Crystal	Space group	System	Functional	Result	experimental value
YNbO4	P2/c	neutral Nb interstitial, 24-atom cell	HSEsol	calculated max. energy gap near EF 2.665 eV; calculated energy separation between the highest filled and lowest empty states 1.002 eV; total magnetic moment per cell 1 μB; highest spin magnetic moment among all atomic sites 0.221 μB	undoped YNbO4 (monoclinic fergusonite, C2/c): band gap 4.56 eV (powder, 300 K, diffuse reflectance)
ordered TlTe₀.₅S₁.₅	Pnma, No. 62	-	B1WC	calculated max. energy gap near EF 1.696 eV; calculated energy separation between the highest filled and lowest empty states 1.696 eV	smallest direct gap 1.61 eV (UV/Vis/NIR absorption)